DFT results

G₀W₀@r2SCAN, with the vacuum from r2SCAN gives Ca3TeO6 (0001) (P-31c, #163) an ionisation energy by G0W0 of 7.05 eV and an electron affinity by G0W0 of 0.96 eV.

As measured, As2Se3 (P21/c) has a volume of 25.62 Å³/atom (diffraction). r2SCAN+rVV10 predicts that alpha-As2Se3 has a volume of 26 Å³/atom.